Calculated properties

We ran PET-OMat-S (machine-learned potential) on Hf2Zr5N7 (C2/m) (-2.4% (010) biaxial strain) and found that its E_strain is 20.44 meV per atom and its mean biaxial stress (tension positive) is -11.85 GPa.

We ran PBE on YScO3 (Pnma) and found that its volumetric mass density is 4.825 g/cm^3, its average nearest-neighbor distance is 2.132 angstrom, its a is 5.741 angstrom, its unit-cell parameter b is 7.994 angstrom, its c-axis length is 5.454 angstrom and its minimum pair distance r_min around Sc sites is 2.093 angstrom. In experiments on YScO3 (Pnma), the density is 4.931 g/cm³ (perovskite, from unit-cell volume).

When Li2PdI6 (I4/mmm) is calculated with MACE-MPA-0 (machine-learned potential) (remark: doubtful: it relaxed to a cell whose proportions differ from the given one's by over 8%), the cell volume per atom is 35.6 Å³ per atom.

When TaW2 (Fmmm) (ε_biax = +1.5% in the (001) plane, all other strains zero) is calculated with LDA, the calculated E_gap is 0.00 eV.

We ran PBEsol on MnCo (P-6m2) (remark: doubtful) and found that its density of electronic states g(E) within roughly 0.2 eV on either side of the Fermi level is 1.297 states/eV per atom.

When CoFe (Cmmm) (P = 6 GPa) is calculated with PBE, the magnetic moment per atom is 2.17 μ_B/atom. Experiment gives CoFe (phase not stated) at ambient pressure a saturation moment per atom of 2.4 μB (293 K).

When ordered CuS0.5Se0.5 (P3m1) (ε_biax = +1.5% in the (0001) plane, all other strains zero) is calculated with LDA, the density of electronic states g(E) within roughly 0.4 eV on either side of the Fermi level is 0.317 states/eV per atom, the E_strain is 5.016 meV per atom and the mean biaxial stress (tension positive) is 3.255 GPa.

When CoPt2Ni3 (Cm) (+1.6% (100) biaxial strain) is calculated with EAM (force field), the E_strain is 2.739 meV per atom and the mean biaxial stress (tension positive) is 2.177 GPa.

When TaNbMoP3 (P3m1) is calculated with PBE (remark: doubtful: it includes the strain energy of another functional's geometry), the E_f is -0.87 eV per atom.

We ran SevenNet-0 (machine-learned potential) on SrAuMnAs2 (I-4m2) and found that its cell volume per atom is 22.5 Å³ per atom.

When ordered Cd0.25Zn0.75S0.75Te0.25 (P3m1) is calculated with LDA (VWN) (remark: doubtful: the gap is so narrow that the bands may be crossed or inverted), the calculated minimum direct energy gap is 0.070 eV.

When Al6PAs5 (Pm) (-4.5% biaxial strain in the (001) plane) is calculated with PET-OMat-S (machine-learned potential), the cell volume per atom is 21.5 Å³ per atom.

When RbAgF3 (Pm-3m) (starting from the Pm-3m structure) is calculated with PBE+D3(BJ), the density of electronic states g(E) within roughly 0.4 eV on either side of the Fermi level is 0.259 states/eV per atom.

When Zn3PBi (Pmm2) is calculated with MACE-MPA-0 (machine-learned potential), the cell volume per atom is 22.7 Å³ per atom.

When PbCaTi2O6 (R3m) (-3% (0001) biaxial strain) is calculated with revPBE, the calculated E_gap is 2.56 eV.

When InGaAlP3 (P3m1) (+2.25% biaxial strain in the (11-20) plane) is calculated with HSE06@PBE, the calculated E_gap is 1.72 eV.

We ran HSE06 on MnO2 (P42nm) and found that its calculated E_gap is 1.86 eV. In experiments on MnO2 (β, P42/mnm), the band gap is 0.26 eV.

When Mn2HgSn (Pmmm) is calculated with PBE (remark: not the ground state), the magnetic moment per atom is 1.73 μ_B/atom.

When Cs2SrZnBr6 (I4/m) is calculated with PBE+D3, the electron effective mass is 0.33 m_e.

When InMnF4 (P-43m) is calculated with PBE (remark: not the ground state), the E_f is -2.09 eV per atom.

We ran MACE-MPA-0 (machine-learned potential) on ScY2N3 (P-3m1) and found that its lowest zone-centre optic mode frequency (negative when imaginary) is 127.1 cm-1.

We ran PET-OMat-S (machine-learned potential) on ordered W0.5Mo0.5N (Pmma) (+2.4% (010) biaxial strain) and found that its E_strain is 25.27 meV per atom and its mean biaxial stress (tension positive) is 16.07 GPa.

We ran GFN1-xTB (tight binding) on ordered Hf0.25Ti0.75O2 (C222) (-1.5% (100) biaxial strain) and found that its cell volume per atom is 10.5 Å³ per atom.

We ran LAK on AuAsSSe (Amm2) (P = 1 GPa) and found that its density of electronic states g(E) within roughly 0.2 eV on either side of the Fermi level is 0.147 states/eV per atom.

When fluorite-type PtSn2 (Fm-3m) (-0.8% (001) biaxial strain) is calculated with PBEsol, the calculated E_gap is 0.00 eV.

We ran PET-OMAD-S+D3(BJ) (machine-learned potential) on MoSeTe (P-3m1) (-2.4% (0001) biaxial strain) (remark: without LO-TO splitting) and found that its maximum zone-center phonon frequency (no LO-TO splitting) is 334 cm-1.

When alpha-cristobalite SiO2 (P41212) (+2% uniaxial strain along [110], other dimensions held) is calculated with PBE, the ⟨ε∞⟩ is 2.198 and the isotropically averaged refractive index n(λ → ∞) is 1.482. In experiments on unstrained SiO2 (P43212), the electronic permittivity is 2.211 (in the basal plane). In experiments on unstrained SiO2 (low (α) cristobalite, P41212), the refractive index is 1.48 (at 589 nm, mean index).

We ran vdW-DF-C09 on Ba2BiSbO6 (R-3) (remark: doubtful: the cell is unstable against strain in DFT) and found that its elastic tensor component C11 is 137.7 GPa, its elastic tensor component C12 is 174.9 GPa, its elastic tensor component C13 is 89.43 GPa, its elastic tensor component C33 is 188.2 GPa and its elastic tensor component C44 is -18.73 GPa.

We ran Stillinger-Weber (force field) on ordered HgSe0.5Te0.5 (R3m) (+2% (10-10) biaxial strain) and found that its cell volume per atom is 31.4 Å³ per atom.

When monoclinic Na2CO3 is calculated with PBE (remark: doubtful), the mh* (harmonic average over directions) is 3.175 m_e.

We ran r2SCAN on rock-salt ScN (Fm-3m) and found that its a is 4.510 angstrom, its volumetric mass density is 4.269 g/cm^3, its average nearest-neighbor distance is 2.255 angstrom, its shortest N–neighbor distance in the first coordination shell is 2.255 angstrom and its maximum first-shell N–neighbour separation r_max is 2.255 angstrom. When ScN (Fm-3m) is measured, a = 4.5 Å (rock salt) and the density is 4.21 g/cm³ (cubic, theoretical (fully dense) density).

We ran TPSS on vacancy-ordered double perovskite Cs2TiCl6 (P = 2 GPa) (remark: doubtful) and found that its mh* (harmonic average over directions) is 1.690 m_e.